Computed values

Formula; Space group; System; Theory; Remark; Volume [Å³ per atom]; experimental value
CSi3; P-4m2, No. 115; -; MACE-MPA-0 (machine-learned potential); doubtful: it relaxed to a cell whose proportions differ from the given one's by over 8%; 14.4; -
AgAu3In4O8; Imm2, No. 44; -; MACE-MPA-0 (machine-learned potential); -; 15.6; -
Zr5SSe9; P3m1; -2% biaxial strain in the (0001) plane; HSE06+D3; -; 24.8; -
Mg2O7Ta2; C2/m, No. 12; -; MACE-MPA-0 (machine-learned potential); -; 14.1; -
Cu4Pb4SSe4Te; P-1, No. 2; -2.4% biaxial strain in the (100) plane; MACE-MPA-0 (machine-learned potential); -; 24.1; -
GeH4; C2/c, No. 15; -; rev-vdW-DF2; doubtful; 13.2; -
Pb2Si13Sn; P-42m, No. 111; -1.2% biaxial strain in the (001) plane; GFN1-xTB (tight binding); -; 24.3; -
S2Sc2Te; Immm, No. 71; -; r2SCAN; -; 25.2; -
Hg2Mg2SeTe3; P3m1, No. 156; -; r2SCAN; -; 33.2; -
AgBiZn; C2/m, No. 12; +2.4% biaxial strain in the (010) plane; PET-OMat-S (machine-learned potential); -; 23.7; -
CO2; R-3c, No. 167; at 0.5 GPa; r²SCAN+rVV10; -; 12.9; CO2 (Pa-3) at ambient pressure: volume 14.82 Å³/atom (150 K, diffraction)
Al2As3Ga4Sb3; P3m1, No. 156; -; r2SCAN; -; 25.9; -
SrCaFeGeO6; P4/nmm; -; PET-OMat-S (machine-learned potential); -; 11.5; -
Ag3Cu2Sc6Zn; I4mm, No. 107; -; HSE06; -; 19.1; -
AgCd2V; P4/mmm, No. 123; -; TM; -; 18.1; -
Ta2Mn3Ge; R-3m; spins parallel; AM05; -; 13.2; -